Calculated properties

| Compound | Functional | Remark | Result | measured |
|---|---|---|---|---|
| GaN covered by Al0.6Si0.4O1.7 | r2SCAN with hybrid band edges | a learned potential made the glass | hole barrier 1.61 eV | - |
| zinc-blende SeZn | DFT-r2SCAN | - | volume 22.7 Å³ per atom | volume 22.55 Å³/atom (diffraction) |
| NbO2(101) (I41/a)/Ag2BaSnS4(001) (I222) heterojunction | r2SCAN+rVV10 with HSE06 band edges | - | valence offset (film less substrate) -0.831 eV; conduction offset (film less substrate) -0.634 eV | - |
| GaN covered by Al0.8Zn0.2O1.4 | r2SCAN with hybrid band edges | a learned potential made the glass | hole barrier 1.34 eV | - |
| I-42d SiO2(001) on R-3c AlF3(01-12) | r2SCAN+rVV10 | - | shortest distance across 1.67 Å; interface dipole -0.598 eV | - |
| MgGeAs2(100) (I-42d)/AlInN2(100) (Pmc21) [wurtzite (11-20)] heterojunction | r2SCAN+rVV10 with HSE06 band edges | - | valence offset (film less substrate) 1.95 eV; conduction offset (film less substrate) 0.951 eV | - |
| film of RhTe(10-10) (P63/mmc) on ZnGa2O4(110) (Fd-3m) | r2SCAN+rVV10 | this method failed a lab check: work of separation | work of separation 0.918 J/m² | - |
| F-43m InP(110) on Fddd Ag2SO4(011) | r2SCAN+rVV10 | - | work of separation 1.17 J/m²; shortest distance across 2.19 Å; interface dipole 0.0538 eV | - |